Calculated properties

According to PET-OMat-S (machine-learned potential), rhombohedral rubidium germanium triiodide has a mean atomic volume of 46.5 Å^3/atom. In experiments on RbGeI3 (Pm-3m), the volume is 43.07 Å³/atom (diffraction). At the PBEsol level, In (Im-3m) shows a mean atomic volume of 25.8 Å^3/atom. Measurements on In (I4/mmm) find a volume of 26.02 Å³/atom (diffraction). According to PBE, PtPd$_2$CoSi$_4$ (Pm, #6) has a mean atomic volume of 14.2 Å^3/atom. According to PBE+D3(BJ), ordered HfS$_{0.5}$Se$_{1.5}$ (P3m1, #156) (-1.2% uniaxial strain along [11-20]) has a mean atomic volume of 23.4 Å^3/atom. According to PBEsol, ordered Hf$_{0.5}$Zr$_{0.25}$Ti$_{0.25}$O$_2$ (P2, #3) (+1.6% uniaxial strain along [001]) has a mean atomic volume of 13.4 Å^3/atom. At the PBE+D3(BJ) level, Ga2AlP3 (P3m1) shows a mean atomic volume of 20.5 Å^3/atom. According to LDA, Cd3SeTe2 (Imm2) has a mean atomic volume of 31.5 Å^3/atom. According to MACE-MPA-0 (machine-learned potential), ordered TiSi$_{0.5}$Ge$_{0.5}$ (Pmmm, #47) (-1% uniaxial strain along [001]) has a mean atomic volume of 15.4 Å^3/atom.